Computed values

crystal, symmetry, system, theory, V/N [Å³ per atom], lab value
Ti2RuRh, #225, -, SG4, 14.3, -
ordered GaP0.8Sb0.2, #160, at a pressure of 3 GPa, HISS+SOC, 20.8, -
TaTe4, #124, -, optB88-vdW, 30.9, TaTe4 (P4cc): volume 28.89 Å³/atom (diffraction)
Sr2CuZn, Amm2, -, GGA-PBEsol, 28.6, -
Ti2RhPtPb2, P-6m2, -, r²SCAN, 18.1, -
Nb3TiC4, #65, -, rev-vdW-DF2, 10.9, -
Cu2Al2SeS3, #6, -, GGA-PBEsol, 23.0, -
Rb2K3AgO2Te, Pmm2, -, AM05, 31.8, -
Ga3AlN2P2, #38, -, r²SCAN+rVV10+SOC, 15.2, -
InGa5Al2P8, #160, -, GFN1-xTB (tight binding), 22.5, -
CsNaPdH2, #160, -, N12, 26.1, -
BaPtGaSn2, #107, -, r²SCAN, 25.2, -